DFT results

Q: What does DFT-PBEsol give for In3P2Sb [I-4m2, tetragonal]?
A: The volume is 28.3 Å3/atom.

Q: What does revM06 give for Sb2SSeTe [P21/m]?
A: The calculated E_g is 1.66 eV.

Task: estimate the DFT-PBEsol result for BaF6Mo [R-3m, rhombohedral].
Answer: maximum local spin moment 1.226 μB

Task: estimate the OFR2 result for Cu2SbTe [Amm2, orthorhombic].
Answer: mean density of states in a window of roughly ±0.2 eV centred on E_F 0.397 states/eV per atom and average band velocity magnitude at E_F 7.447 10⁵ m/s

Q: What does rVV10 give for MgCdO2 [R3m] (+3.6% biaxial strain in the (0001) plane, other dimensions held)?
A: The ΔE vs. the undeformed cell is 23.17 meV/atom and the half-trace of the in-plane stress tensor (compression negative) is 6.769 GPa.

Q: What does r2SCAN-L give for GaNY3 [Pm-3m, cubic]?
A: The mean density of states in a window of roughly ±0.2 eV centred on E_F is 0.383 states/eV per atom.

Task: estimate the DFT-r2SCAN result for Au5Ta [C2/m, monoclinic] (under biaxial strain of +1.5% in the (001) plane).
Answer: mean density of states in a window of roughly ±0.2 eV centred on E_F 0.435 states/eV per atom, ΔE vs. the undeformed cell 4.006 meV/atom and half-trace of the in-plane stress tensor (compression negative) 2.401 GPa

Q: What does DFT-PBEsol give for FrRbK2OCl2 [I4mm]?
A: The polycrystalline shear modulus in the Voigt-Reuss-Hill approximation is 7.00 GPa, the Hill-averaged Young's modulus is 18.37 GPa, the C11 is 38.33 GPa, the C12 is 8.09 GPa and the C13 is 6.83 GPa.

Q: What does DFT-HSE06 give for AuCuCoSn [P3m1] (at 5 GPa)?
A: The mean density of states in a window of roughly ±0.2 eV centred on E_F is 0.268 states/eV per atom and the average band velocity magnitude at E_F is 6.582 10⁵ m/s.

Task: estimate the PET-OMat-S+D3(BJ) (machine-learned potential) result for CdMgP4Sn2 [I-4, tetragonal].
Answer: lowest zone-center optical phonon frequency (negative if imaginary) 65.45 cm^-1

Task: estimate the PBEsol+DMFT result for Nb2SSe [Pmm2, orthorhombic].
Answer: max. long-lived d moment (PM state) 0.117 μB, maximum instantaneous local moment of a d shell 1.728 μB and quasiparticle mass enhancement 1.121

Task: estimate the DFT-HSE06 result for lutetium oxysulfide [P63/mmc, hexagonal] (fixed Sc2O2S cell).
Answer: calculated E_g 4.32 eV
In experiments on unstrained Lu2O2S (P-3m1), the band gap is 4.48 eV (powder, diffuse reflectance).

Q: What does r2SCAN+D3(BJ) give for MgMn2O8 [P-3m1, trigonal]?
A: The volume is 13.4 Å3/atom.

Task: estimate the DFT-r2SCAN result for Ag2LaMgZn2 [P-3m1, trigonal].
Answer: lowest zone-center optical phonon frequency (negative if imaginary) 53.12 cm^-1

Task: estimate the vdW-DF-cx result for BaLaZr2O6 [P4/mmm].
Answer: mean density of states in a window of roughly ±0.2 eV centred on E_F 0.336 states/eV per atom

Task: estimate the vdW-DF3-opt1 result for Al3GaS4Se2 [Cm, monoclinic] (remark: doubtful).
Answer: directionally averaged hole effective mass (harmonic mean) 0.772 m_0

Q: What does DFT-HSE06 give for LaO8ScTa2 [C2, monoclinic]?
A: The calculated minimum direct energy gap is 5.441 eV.

Q: What does HSE06+D3(BJ) give for BiSbSe3 [Pmn21, orthorhombic]?
A: The E_f is -0.34 eV per atom.

Q: What does PET-MAD-S 1.6 (machine-learned potential) give for CdSSe3Zn3 [P3m1, trigonal]?
A: The volume is 23.3 Å3/atom.

Q: What does DFT-r2SCAN give for Ag2K2S4Th [C2/m, monoclinic]?
A: The volume is 25.3 Å3/atom.

Q: What does DFT-r2SCAN give for CrTa4 [R-3m, rhombohedral]?
A: The lowest zone-center optical phonon frequency (negative if imaginary) is 124.4 cm^-1.

Q: What does SevenNet-l3i5 (machine-learned potential) give for AlGaPd2Zn4 [P-6m2, hexagonal]?
A: The bulk modulus K is 113 GPa.

Task: estimate the DFT-r2SCAN result for CaLa2O6Zr [R3, rhombohedral].
Answer: polycrystalline shear modulus in the Voigt-Reuss-Hill approximation 57.32 GPa, Hill-averaged Young's modulus 147.1 GPa, C11 239.3 GPa, C12 117.1 GPa and C13 64.38 GPa

Q: What does HSEsol give for CrTa5 [C2/m, monoclinic] (uniaxially strained by +2% along [001])?
A: The calculated E_g is 0.00 eV.